DFT results

## V2MnO5 [No. 63]
r2SCAN+U+rVV10 results
volume: 13.0 Å³ per atom

## MnHf3N [No. 63]
r2SCAN results
volume: 16.4 Å³ per atom

## Sn2Zr3 [No. 127]
r2SCAN results
volume: 22.8 Å³ per atom

## CaMgPb [Pnma]
r2SCAN+rVV10 results
volume: 27.4 Å³ per atom

## ZnIn2GeN4 [I-42m]
r2SCAN results
volume: 13.4 Å³ per atom

## ZnCd5O6 [No. 12]
r2SCAN results
volume: 12.5 Å³ per atom

## KGeON [No. 29]
r2SCAN+rVV10 results
volume: 15.0 Å³ per atom

## TbAl [Cmcm], no spin
r2SCAN results
volume: 24.8 Å³ per atom

## Cu8N [No. 225]
r2SCAN results
volume: 11.2 Å³ per atom

## Zr4N [No. 221], ISPIN = 1
r2SCAN results
volume: 19.0 Å³ per atom

## Pd2Co3 [No. 139]
r2SCAN results
volume: 12.7 Å³ per atom

## zinc-blende cadmium telluride [No. 216]
HSE06 results
volume: 35.5 Å³ per atom
measured: volume = 34.01 Å³/atom (diffraction)

## In8IrP7F48 [No. 2], ISPIN = 1
r2SCAN results
volume: 14.7 Å³ per atom

## Pb2Lu4C [No. 139]
r2SCAN results
volume: 24.4 Å³ per atom

## Rh3Y [No. 194]
r2SCAN+rVV10 results
volume: 16.9 Å³ per atom

## Sc32Sb31 [No. 229], ISPIN = 1
r2SCAN results
volume: 24.0 Å³ per atom

## barium aluminate (BaAl2O4) [No. 19]
r2SCAN results
volume: 14.9 Å³ per atom
measured: BaAl2O4 (P6322): volume = 14.82 Å³/atom (diffraction)

## Ni3Mo [No. 59]
r2SCAN results
volume: 11.5 Å³ per atom
measured: volume = 11.90 Å³/atom (diffraction)

## BiAu [No. 194]
r2SCAN+rVV10 results
volume: 25.2 Å³ per atom

## Bi8Cu3Y4 [No. 115]
r2SCAN+rVV10 results
volume: 25.6 Å³ per atom

## ordered Rb3Hg0.125Cd0.875I5 [No. 119]
HSEsol results
volume: 43.5 Å³ per atom

## Cu11Ca3 [No. 71]
r2SCAN+rVV10 results
volume: 16.1 Å³ per atom

## ZnNdAsO [No. 166]
r2SCAN results
volume: 18.8 Å³ per atom

## W3AlO8 [No. 2]
r2SCAN+U results
volume: 10.7 Å³ per atom

## MgSn2O3 [Pnma]
HSEsol results
volume: 15.2 Å³ per atom

## Rb2Pb2Te3 [I213]
r2SCAN+rVV10 results
volume: 38.4 Å³ per atom

## Lu2Si2O7 [P43212]
r2SCAN results
volume: 11.7 Å³ per atom
measured: volume = 11.70 Å³/atom (293 K, diffraction)

## Pt5VTi2 [No. 72]
r2SCAN results
volume: 15.1 Å³ per atom

## TiLaNaO4 [No. 36]
HSE06 results
volume: 13.0 Å³ per atom

## quartz-type boron phosphate [No. 152]
r2SCAN+rVV10 results
volume: 9.4 Å³ per atom
measured: volume = 9.48 Å³/atom (diffraction)

## InAlTe3 [Cc]
r2SCAN results
volume: 34.9 Å³ per atom

## TiScAs [No. 139], ISPIN = 1
r2SCAN results
volume: 17.8 Å³ per atom